Y2CoPtB [P4/mmm] (+3% biaxial strain in the (110) plane) was studied in DFT (PBEsol), where its cell volume per atom equals 18.5 Å3/atom.
Within HSE06 hybrid DFT, AuCu₄Sn₃ [Pmm2] is found to have a cell volume per atom of 18.4 Å3/atom.
MoSi2-type AlAu₂ (under biaxial strain of -1% in the (001) plane) was studied in r2SCAN meta-GGA, where its cell volume per atom equals 16.3 Å3/atom.
Within r2SCAN+rVV10, Na2LaO6I [R-3] (-1% biaxial strain in the (11-20) plane) is found to have a cell volume per atom of 13.5 Å3/atom.
Within SevenNet-0 (machine-learned potential), palladium monotelluride [P4₂/mmc] (remark: doubtful: it relaxed to a cell whose proportions differ from the given one's by over 8%) is found to have a cell volume per atom of 26.3 Å3/atom. In the lab, PdTe (P63/mmc) shows a volume of 21.17 Å³/atom (diffraction).
Within PET-OMat-S (machine-learned potential), MgSSeZn [P6₃mc] (under 2 GPa pressure) is found to have a cell volume per atom of 22.6 Å3/atom.
LuLiO2 [P63/mmc] was studied in r2SCAN+D3(BJ), where its cell volume per atom equals 14.0 Å3/atom.
Ba₂HfS₄ [I4/mmm] was studied in DFT (PBEsol), where its cell volume per atom equals 26.6 Å3/atom.
MgS₅Zn₄ [I-4m2] was studied in DFT-LDA, where its cell volume per atom equals 19.3 Å3/atom.
GeSi₃TiW [P4/mmm] was studied in PET-OMAD-S (machine-learned potential), where its cell volume per atom equals 14.0 Å3/atom.
Within OFR2, zinc-blende aluminium phosphide is found to have a cell volume per atom of 20.4 Å3/atom.
Within DFT (PBEsol), MgO₂Zn [P-4m2] (+1% axial strain in the [001] direction) is found to have a cell volume per atom of 11.8 Å3/atom.